According to DFT (PBEsol), calcium ruthenium trioxide(1 0 0) surface (space group Pnma) (thickness t = 8.3 Å) has a theoretical bandgap energy of 0.00 eV. As measured, bulk CaRuO3 (Pnma) has a band gap of 0 eV (a metal, no gap). At the optB86b-vdW level, Pb6SSe3Te2 (space group Pm) shows a theoretical largest spacing between adjacent energy levels near the Fermi level of 0.388 eV and a theoretical E_gap (HOMO-LUMO) of 0.388 eV. According to HSE06 hybrid DFT, PbSb2O6-type strontium metaantimonate(11-20) surface (thickness t = 5.4 Å) has an ionization potential of 7.81 eV. According to DFT (PBE), Y at the Sc position in Ga2Sc2Li (space group P4/mbm) (on 1 of 12 sublattice sites) has a cell length a of 6.905 Å, a unit-cell edge length c of 4.153 Å, an average bond length at the dopant site (15 nearest neighbors) of 3.277 Å and a relative change in mean atomic volume of 1.497 %.